Calculated properties

RPBE gives Ti2GeC MAX phase a formation energy per atom of -0.78 eV/atom.
hybrid DFT (HSE06) gives CdCl2 (cadmium chloride) (R-3m, rhombohedral) a formation energy per atom of -1.24 eV/atom. When it is measured, the formation enthalpy is -391.5 kJ/mol (C19, 298.15 K).
DFT (PBEsol) gives rock-salt VN (Fm-3m, cubic) a formation energy per atom of -1.18 eV/atom. When VN (Fm-3m) is measured, the formation enthalpy is -220 kJ/mol.
optB86b-vdW predicts that Ca3Cr2Si3O12 (Ia-3d) has a formation energy per atom of -2.94 eV/atom. Experimentally, Ca3Cr2Si3O12 (Ia-3d) has a formation enthalpy of -6034.6 kJ/mol, or -3.1272 eV/atom (uvarovite, 298 K).
SCAN predicts that CuBaTeF (P4/nmm, tetragonal) has a formation energy per atom of -2.12 eV/atom.
revTPSS predicts that perovskite ZrBaS3 (Pnma, orthorhombic) has a formation energy per atom of -1.94 eV/atom.
revPBE gives Fe2MnGa intermetallic (Fm-3m, cubic) a formation energy per atom of -0.05 eV/atom.
r2SCAN+D3 predicts that Zn4Si2O7(OH)2·H2O (Imm2, orthorhombic) has a formation energy per atom of -1.89 eV/atom. Experimentally, it has a formation enthalpy of -3865 kJ/mol for Zn4Si2H4O10, or -2.003 eV/atom (298.15 K, melt solution calorimetry).
r2SCAN+D4 gives barium hexaferrite (Fe12BaO19) a formation energy per atom of -1.83 eV/atom.
r2SCAN+rVV10 predicts that Li2EuGeS4 (I-42m) has a formation energy per atom of -1.43 eV/atom.
B3LYP gives YInO3 (yttrium indium oxide) (P63cm, hexagonal) a formation energy per atom of -2.82 eV/atom.
OFR2 gives beta-AlNi a formation energy per atom of -0.65 eV/atom. In the lab, it shows a formation enthalpy of -118.5 kJ/mol (298 K).
HSEsol gives CsBi3Se5 (cesium bismuth selenide) (Pnma, orthorhombic) a formation energy per atom of -0.62 eV/atom.
BLYP predicts that BaTm2ZnO5 (barium thulium zinc oxide) (Pnma, orthorhombic) has a formation energy per atom of -3.00 eV/atom.
PBE+D3 gives ZrGeO4 (I41/a) a formation energy per atom of -2.60 eV/atom.
revPBE+D3 gives α-Pt2Si a formation energy per atom of -0.74 eV/atom. In experiments on it, the formation enthalpy is -213 kJ/mol (298 K).
r2SCAN+rVV10, corrected for spin-orbit coupling predicts that tetragonal BiOBr has a formation energy per atom of -1.14 eV/atom. In the lab, it shows a formation enthalpy of -297 kJ/mol, or -1.03 eV/atom.
DFT (PBEsol) predicts that Heusler MnRh2Ge has a formation energy per atom of -0.41 eV/atom.
LAK gives CaZn2 (Imma) a formation energy per atom of -0.30 eV/atom. Measurements on it find a formation enthalpy of -0.325 eV/atom (298 K).
revPBE predicts that antifluorite Li2Te (Fm-3m) has a formation energy per atom of -1.04 eV/atom. When Li2Te (Fm-3m) is measured, the formation enthalpy is -85 kcal/mol (298 K).
MS2 predicts that LiBa4Ga5Se12 (lithium barium gallium selenide) (P-421c, tetragonal) has a formation energy per atom of -1.31 eV/atom.
optB86b-vdW predicts that Cs2HgCl4 (cesium mercury chloride) (Pnma, orthorhombic) has a formation energy per atom of -1.62 eV/atom.
r2SCANh gives CrAs (chromium arsenide) (Pnma, orthorhombic) a formation energy per atom of -0.44 eV/atom.
r2SCANh predicts that TlAgTe2 (I-4m2) has a formation energy per atom of -0.04 eV/atom. As measured, it has a formation enthalpy of -71.51 kJ/mol (298 K, EMF).
revPBE+D3 predicts that AlB2-type TaB2 (P6/mmm) has a formation energy per atom of -0.78 eV/atom. Measurements on it find a formation enthalpy of -52 kcal/mol (AlB2 type, 298 K).
PBE+D3 gives Ba2HgS5 (Pnma) a formation energy per atom of -1.24 eV/atom.
r2SCANh predicts that wurtz-stannite ZnCu2SiS4 has a formation energy per atom of -0.73 eV/atom.
revPBE predicts that MnCoNiLi3O6 (C2, monoclinic) has a formation energy per atom of -1.46 eV/atom.
DFT (PBE) gives Rb4GeP4S12 (C2/c, monoclinic) a formation energy per atom of -0.69 eV/atom.
r2SCAN+D4 predicts that ferroelectric Sn2P2S6 has a formation energy per atom of -0.43 eV/atom.
DFT (r2SCAN) predicts that orthorhombic BaI2 (Pnma, orthorhombic) has a formation energy per atom of -2.09 eV/atom. Measurements on it find a formation enthalpy of -602 kJ/mol (298 K).
r2SCAN-L predicts that WCl6 (R-3) has a formation energy per atom of -1.06 eV/atom. When it is measured, the formation enthalpy is -602.5 kJ/mol (298 K).